{"compound": "NaMgF3", "space_group": "Pnma", "method": "vdW-DF3-opt2", "V/N [Å^3/atom]": 11.3, "experimental value": "volume 11.15 Å³/atom (25 K, diffraction)"}
{"compound": "ZrCa3Si2O9", "space_group": "#14", "method": "HSE06", "V/N [Å^3/atom]": 13.1, "experimental value": "volume 13.05 Å³/atom (diffraction)"}